Q: What does HSE06@PBE give for wurtzite Si0.5Ge0.5?
A: The calculated band-gap energy is 0.96 eV.
Experimentally, Si0.5Ge0.5 (alloy, amorphous) has an optical gap of 1.43 eV (film, hydrogenated a-Si,Ge:H, about 50 at.% Ge, magnetron sputtered, Tauc plot).

Task: estimate the DFT-LDA result for WMn2Sn (space group Fm-3m).
Answer: ⟨vF⟩ 2.769 10⁵ m/s

Task: estimate the DFT (PBEsol) result for In2GaSb3 (space group Imm2).
Answer: density 5.660 g/cm³, avg. NN distance rNN 2.708 angstrom, lattice constant a 4.512 angstrom, lattice parameter b 13.54 angstrom, lattice parameter c 6.385 angstrom and average distance from the Sb site to its 4 nearest neighbors 2.766 angstrom

Q: What does HSE06@PBE give for GeSi2O6 (space group C222) (biaxial ε∥ = +0.5%, (001) plane)?
A: The calculated Eg (direct) is 6.774 eV.

Q: What does r2SCAN meta-GGA give for TaNS (space group P21/c)?
A: The average distance from the S site to its 3 nearest neighbors is 2.524 angstrom.

Task: estimate the DFT (PBEsol) result for tetrataenite (NiFe).
Answer: atomic volume 10.8 Å³/atom
Measurements on NiFe (P4/mmm) find a volume of 11.49 Å³/atom (diffraction).

Q: What does r2SCAN meta-GGA give for ordered Sr0.5Ca1.5ZnAs2 (space group Amm2)?
A: The atomic volume is 29.2 Å³/atom.

Task: estimate the DFT (PBE) result for Sn3SiC4 (space group P-43m) (+0.75% biaxial strain in the (001) plane).
Answer: total energy per atom referenced to zero strain 1.205 meV per atom and average of the two in-plane principal stresses (tension taken as positive) 1.816 GPa

Q: What does GFN1-xTB (tight binding) give for ZrSi3C4 (space group R3m)?
A: The effective mass of electrons is 4.27 mₑ.

Q: What does HSE06@PBE give for tetragonal hafnium(IV) oxide?
A: The calculated Eg (direct) is 6.550 eV.
Measurements on HfO2 (monoclinic, P21/c) find a smallest direct gap of 5.61 eV (powder, 300 K, diffuse reflectance).

Task: estimate the DFT (PBE) result for Mn3Co3Sn2 (space group P-4m2) (remark: doubtful: it includes the strain energy of another functional's geometry).
Answer: enthalpy of formation 0.11 eV/atom

Task: estimate the DFT-LDA result for Cd3S2Se (space group P3m1).
Answer: atomic volume 24.7 Å³/atom

Task: estimate the DFT (PBE) result for a two-dimensional (2D) nanosheet of W2MoS3Se3 (uniaxial ΔL/L0 = +2.4% along the in-plane direction orthogonal to a shortest lattice vector) (remark: doubtful).
Answer: E_vac − E_VBM 5.34 eV

Task: estimate the DFT (PBE) result for NiAs-type MoN (space group P63/mmc) (-1.5% biaxial strain in the (11-20) plane).
Answer: atomic volume 9.9 Å³/atom
Experimentally, unstrained MoN (P63mc) has a volume of 10.01 Å³/atom (diffraction).

Q: What does PET-MAD-S 1.6 (machine-learned potential) give for ordered AlP0.25As0.25Sb0.5 (space group P3m1) (lattice parameters set to Ga4PAsSb2 values)?
A: The lowest q = 0 optical phonon frequency ν_opt (minus sign if imaginary) is 46.27 cm-1.

Task: estimate the DFT (PBE) result for cobalt monoboride (space group Cmcm) (under uniaxial strain of +1.2% in the [100] direction).
Answer: atomic volume 7.8 Å³/atom
In the lab, unstrained CoB (Pnma) shows a volume of 7.86 Å³/atom (diffraction).